Simulation summary

PW91 gives HfZrO4 (space group P-4m2) (+3.38% shear strain between [110] and [001]) (remark: doubtful) a m$_h$* (harmonic average over directions) of 1.628 m₀.
hybrid DFT (HSE06) gives Sc$_8$AlInN$_{10}$ (space group R$\bar{3}$m) (under 6 GPa) a calculated VBM–CBM gap of 1.12 eV.
DFT (PBE) gives orthorhombic tridymite (SiO$_2$) (space group C222$_1$) ((001)-plane biaxial strain: +1%) an effective mass of electrons of 0.55 m₀. When SiO2 (amorphous) is measured, the electron mass is 0.5 m_e (film, tunnelling effective mass, thermally grown thin oxide, Fowler-Nordheim tunnelling).
MACE-MPA-0 (machine-learned potential) predicts that Na$_2$LaLuS$_4$ (space group C2/m) (remark: without LO-TO splitting) has a maximum zone-center phonon frequency (no LO-TO splitting) of 265 cm-1.
rigid-ion Morse (force field) predicts that GeSi3O8 (space group C2/m) (-0.75% biaxial strain in the (100) plane) has a mean atomic volume of 8.5 Å3/atom.
DFT (PBEsol) gives La$_2$FeAlO$_6$ (space group R$\bar{3}$) a mean atomic volume of 11.4 Å3/atom.
hybrid DFT (HSE06) gives ZnCdSe2 (space group P3m1) (+3.6% biaxial strain in the (0001) plane) a calculated VBM–CBM gap of 1.64 eV. Experiment gives unstrained ZnCdSe2 (alloy, F-43m) a band gap of 2.1 eV (experimental value quoted from Adachi's 2009 compilation).
PET-OMAD-S (machine-learned potential) predicts that In$_4$Ga$_2$P$_3$Sb$_3$ (space group P3m1) has a softest optical mode frequency at q = 0 (negative if unstable) of 25.65 cm-1.